Formula, Space group, Theory, Result, experiment
SrRhCuGe2, "I-4m2, No. 119", GGA-PBEsol, energy of formation -0.5 eV/atom, -
Cd2TeI2, "I-4m2, No. 119", r2SCAN+rVV10, mean electron mass 0.21 m_e, -
Nd5Sb3, P63/mcm, r2SCAN+rVV10, highest plasma frequency of any direction 3.75 eV; difference between the highest and the lowest plasma frequency 1.62 eV, -
Cs3NaTe2, "Cmcm, No. 63", GGA-PBEsol, volume 48 Å³/atom, -
Zr2SnB2, P-6m2, r2SCAN meta-GGA, density 7.09 g/cm³; energy above competing phases 20 meV/atom; cohesive energy 6.26 eV/atom; states at Fermi level 0.21 per eV per atom, -
ThHfN2F2, "P2_1, No. 4", HSE06 hybrid DFT, net moment 0.0 μB/atom, -
Cs3H(SH)2, "P4/mmm, No. 123", the Bethe-Salpeter equation (on r2SCAN's bands), binding energy of the lowest singlet exciton by the Bethe-Salpeter equation 0.841 eV; height of the first bright exciton above the lowest singlet 202 meV; separation of the lowest singlet from the first that isn't dark 202 meV; height of the lowest singlet exciton above the lowest triplet 430.9 meV, -
Hf3InC, "Pm-3m, No. 221", r2SCAN meta-GGA, energy of formation -0.5 eV/atom, -
SrCaCu2O4, "I4/mmm, No. 139", vdW-DF-cx, volume 12 Å³/atom, -
SbSeI, "C2/m, No. 12", HSE06 hybrid DFT, calculated band gap 1.6 eV, "SbSeI (Pnma): band gap = 1.7 eV (powder, diffuse reflectance)"
ZrI3, "P6_3/mcm, No. 193", r2SCAN+rVV10, density 5.18 g/cm³; energy above competing phases -52 meV/atom; cohesive energy 3.69 eV/atom; states at Fermi level 0.35 per eV per atom, density = 5.18 g/cm³ (hexagonal)
BaNi2Ge, Cmcm, r2SCAN meta-GGA, energy of formation -0.3 eV/atom, -
BaGaSbO, "P6_3mc, No. 186", r2SCAN meta-GGA, density-of-states mass of the electrons 0.26 mₑ; electron mass in the lightest direction 0.08 mₑ; electron mass in the heaviest direction 3.95 mₑ; electrons' distance to the next band at their edge 0.09 eV; density-of-states mass of the holes 1.17 mₑ; hole mass in the lightest direction 0.34 mₑ, -
BaZn2Al2, "I4/mmm, No. 139", GGA-PBEsol, phonon-limited resistivity at 300 K 18 μΩ cm, -
CsSnF5, Cm, r2SCAN meta-GGA, volume 16 Å³/atom, -
CsCl-type VMn, -, r2SCAN meta-GGA, net moment 0.1 μB/atom, -